First-principles data

Task: estimate the hybrid DFT (HSE06) result for Al3PSe3 in Cmc2_1.
Answer: calculated smallest valence-to-conduction band separation at the same k-point 2.60 eV and calculated band gap with SOC 2.53 eV

Q: What does hybrid DFT (HSE06) give for MgP4O11 in P-1?
A: The calculated smallest valence-to-conduction band separation at the same k-point is 7.43 eV.

Q: What does PBEsol ΔSCF, scaled to measurement give for BaY2SiO3N2 in Fmmm?
A: The estimated E_abs (Ce³⁺, lowest 4f→5d) is 2.22 eV.

Q: What does HSEsol give for LiAg4Cd7In4Se15I in P1?
A: The volume per atom is 27.7 Å^3/atom.

Q: What does hybrid DFT (HSE06) give for ZnB2O4 in R-3?
A: The calculated band gap is 7.00 eV.

Q: What does DFT (r2SCAN) give for Ti3V2Si3 in P6_3/mcm?
A: The rigidity modulus is 109 GPa and the elastic modulus is 267 GPa.

Task: estimate the G0W0 from r²SCAN (with r²SCAN's spin-orbit coupling added) result for Be2Ge3As2Te in P-4m2.
Answer: calculated min. direct gap (G0W0, incl. SOC) 1.27 eV and lowest direct bandgap relative to the fundamental bandgap (one-shot GW with spin-orbit interaction) 0.00 eV

Measurements on V2O5 (Pmmn) find a formation enthalpy of -1552 kJ/mol (298 K).
Q: What does r²SCAN+rVV10 give for α-vanadium pentoxide?
A: The heat of formation is -2.49 eV per atom.

Q: What does DFT (r2SCAN) give for TiCoRu2Al2 in P-3m1?
A: The bulk elastic modulus is 216 GPa.

Q: What does r²SCAN+rVV10 give for CsZr4N5 in R3m?
A: The heat of formation is -1.71 eV per atom.

Q: What does r²SCAN+rVV10 give for HgCd4ZnTe2Se4 in C2?
A: The heat of formation is -0.57 eV per atom.

Task: estimate the r²SCAN+rVV10 result for Na2MgSiTe4 in I-4.
Answer: net magnetic moment μ 0.00 μB/atom

As measured, BN (P63/mmc) has a band gap of 5.9 eV (hexagonal).
Task: estimate the an optimally tuned hybrid result for boron nitride in P6_3/mmc.
Answer: calculated band gap 6.24 eV

Task: estimate the an estimate of Ce³⁺'s light (PBEsol ΔSCF and a learned potential's force constants, scaled to measurement) result for Li2CaMgAl2N4 in P-1.
Answer: estimated Ce³⁺ 5d→4f emission energy 1.62 eV

Task: estimate the r²SCAN+rVV10 result for NbSe2I2 in C2/m.
Answer: surface energy weighted by Wulff facet area fractions 0.20 J m-2, percentage area of the main crystallographic form in the equilibrium habit 44 %, flatness of the equilibrium crystal habit 2.11, elongation of the equilibrium morphology 1.06, ECS sphericity 0.84 and formation energy at a particle size of 5 nm -0.621 eV per atom

Q: What does r²SCAN+rVV10 give for CuAl2SbTe2 in I-4m2?
A: The net magnetic moment μ is 0.00 μB/atom.